| formula | symmetry | case | lab value | theory | remark | result |
|---|---|---|---|---|---|---|
| ZrSe$_{2}$ | P2$_{1}$/c | - | - | r2SCAN+D3(BJ) | - | shear modulus (Hill average) 35.15 GPa; Young's modulus (Hill average) 88.30 GPa; Poisson's ratio (Hill average) 0.256; longitudinal speed of sound in a polycrystal 4.249 km/s; transverse speed of sound in a polycrystal 2.433 km/s |
| cubic CsO$_{4}$Cl | F$\bar{4}$3m | +2.4% (001) biaxial strain, out-of-plane dimension fixed | - | PET-MAD-S 1.6 (machine-learned potential) | - | lowest optical phonon at the zone centre (negative if imaginary) 46.69 cm⁻¹ |
| HfTi$_{5}$C$_{3}$N$_{3}$ | Pm | - | - | PBE | - | lattice constant a 5.332 Å; lattice constant b 3.076 Å; lattice constant c 7.528 Å; density 6.670 g/cm³; mean distance to the nearest neighbour 2.141 Å; β of the conventional cell 90.12 ° |
| MgAl$_{2}$N$_{2}$ | R$\bar{3}$m | - | - | PBE+D3 | - | formation energy -1.00 eV/atom |
| Sn$_{3}$GeO$_{8}$ | P2/m | - | - | MACE-MPA-0 (machine-learned potential) | - | volume 11.8 Å³/atom |
| TaRuO$_{4}$ | Cmmm | - | - | PET-OMat-S (machine-learned potential) | - | volume 11.5 Å³/atom |
| Ni6MgAlC2 | P4/mmm | +3% biaxial strain in the (001) plane, other dimensions held | - | PET-OMAD-S (machine-learned potential) | - | energy relative to the unstrained cell 25.26 meV/atom; mean in-plane stress, positive in tension 11.84 GPa |
| InScO$_{3}$ | P3m1 | - | - | PBEsol | - | volume 11.7 Å³/atom |
| InFeO$_{3}$ | Cmcm | - | - | PBE+U | - | largest spin moment on one atom 4.240 μB |
| La$_{2}$ScTaO$_{7}$ | Cmmm | at the lattice parameters of La$_{2}$LuTaO$_{7}$ | - | PBE | - | calculated smallest direct gap 2.779 eV |
| GeSiO4 | P21212 | - | - | PBEsol | - | longest distance from O to its first shell of neighbours 1.940 Å |
| PdNi3 | C2/m | - | - | MACE-MPA-0 (machine-learned potential) | - | bulk modulus 195 GPa |
| NaCl-type ZrS | - | - | ZrS (P4/nmm): volume = 19.88 Å³/atom (diffraction) | PET-OMAD-S (machine-learned potential) | - | volume 17.2 Å³/atom |
| WMoSTe3 | Pmc21 | +2% biaxial strain in the (001) plane | - | HSE06@PBE | doubtful: the step to a band edge, which was taken from another method's bands, may not hold here | calculated smallest direct gap 1.244 eV |
| cubic perovskite BiAlO3 | Pm-3m | at 4 GPa | - | PBEsol | - | calculated band gap 1.59 eV |
| MnCu7As4 | Amm2 | - | - | SevenNet-l3i5 (machine-learned potential) | - | shear modulus (Hill average) 21.04 GPa; Young's modulus (Hill average) 58.87 GPa |
| WS$_{2}$ | P6$_{3}$/mmc | ε$_{biax}$ = +1.2% in the (0001) plane | - | MACE-MPA-0+D3(BJ) (machine-learned potential) | - | energy relative to the unstrained cell 4.888 meV/atom; mean in-plane stress, positive in tension 3.537 GPa |
| PdGe | I$\bar{4}$m2 | - | - | PBE | - | density of states within about 0.2 eV of the Fermi level 0.510 states/eV per atom |
| InGaPAs | P$\bar{4}$m2 | ε$_{biax}$ = +1.5% in the (001) plane | - | GFN1-xTB (tight binding) | - | lowest optical phonon at the zone centre (negative if imaginary) 34.56 cm⁻¹ |
| MgZnO$_{2}$ | P4/mmm | ε$_{biax}$ = +0.75% in the (001) plane | Mg0.5Zn0.5O (alloy): band gap = 4.5 eV (film) | GW (G0W0@PBE) | - | calculated band gap 3.24 eV |
| Chevrel-phase NaMo$_{6}$Se$_{8}$ | - | ε$_{biax}$ = +1% in the (10$\bar{1}$0) plane | - | vdW-DF-cx | - | density of states within about 0.4 eV of the Fermi level 0.536 states/eV per atom |
| ScInAl$_{2}$O$_{6}$ | P$\bar{3}$m1 | - | - | MACE-MPA-0 (machine-learned potential) | - | lowest optical phonon at the zone centre (negative if imaginary) 109.9 cm⁻¹ |
| ZnRuP$_{2}$ | R3m | - | - | PBEsol | - | density of states within about 0.2 eV of the Fermi level 0.705 states/eV per atom; mean Fermi velocity 3.866 10⁵ m/s |
| AlP | F-43m | on the lattice of AlAs | unstrained AlP (F-43m): refractive index = 3.03 (near the band gap wavelength); unstrained AlP (zincblende, F-43m): electronic permittivity = 7.6 (300 K) | PBE | - | mean electronic relative permittivity 8.566; long-wavelength refractive index (mean over directions) 2.927; birefringence (extraordinary less ordinary index) 0.000 |